{"compound": "Ga5N2P2As", "space_group": "R3m", "method": "DFT-PBEsol", "cell volume per atom [Å^3/atom]": 16.9}
{"compound": "InBi", "space_group": "P4/nmm", "observed": "volume = 29.88 Å³/atom (diffraction)", "method": "optB88-vdW", "cell volume per atom [Å^3/atom]": 32.4}